First-principles data

formula & space group & system & method & remark & result & measured \\
\hline
S$_{4}$TiZr & P2$_{1}$/m, No. 11 & neutral S vacancy (V$_\text{S}$) (next to 1 Ti and 2 Zr), 24-atom cell & DFT (LDA) & doubtful: the moment doesn't fit the electron count, so bands are partly filled on this k-mesh & theoretical largest eigenvalue gap in the neighborhood of the Fermi level 0.629 eV; theoretical E$_{LUMO}$ − E$_{HOMO}$ 0.000 eV & - \\
GeLuO$_{7}$SiY & P1, No. 1 & - & SevenNet-l3i5 (machine-learned potential) & - & V/N 14 Å³ per atom & - \\
AlSi$_{3}$Ti$_{2}$ & Amm2, No. 38 & - & DFT-PBEsol & - & a-axis length 3.590 Å; lattice constant b 3.596 Å; unit cell dimension c 13.35 Å; D$_{calc}$ 3.987 g/cm³; average nearest-neighbor distance ⟨d$_{NN}$⟩ 2.525 Å; shortest nearest-neighbor distance 2.454 Å & - \\
rhombohedral Sb2Se3 & R-3m & - & r2SCAN+D3(BJ) & - & V/N 27 Å³ per atom & Sb2Se3 (Pnma): volume 27.09 Å³/atom (diffraction) \\
O$_{4}$WZn & P2/c, No. 13 & Cl at the O position (Cl$_\text{O}$) (2-fold site), 1 in 16 & DFT-HSE06 & - & theoretical largest eigenvalue gap in the neighborhood of the Fermi level 2.642 eV; theoretical E$_{LUMO}$ − E$_{HOMO}$ 1.832 eV; total magnetic moment per cell 1 Bohr magnetons; largest on-site spin moment 0.355 Bohr magnetons & - \\
GaAlP2 & P3m1 & neutral P vacancy (next to 1 Al and 3 Ga), 36-atom cell & PBE0 & doubtful & total magnetic moment per cell 1 Bohr magnetons & - \\
AsCoLi & P4/nmm, No. 129 & - & DFT-PBEsol & - & electronic density of states near the Fermi level (within about 0.2 eV) 0.718 states/eV per atom & - \\
CdS$_{2}$Sn & R3m, No. 160 & free-standing 2D crystal, 1 layer & PBE+D3 & - & CBM effective mass 0.30 m0 & - \\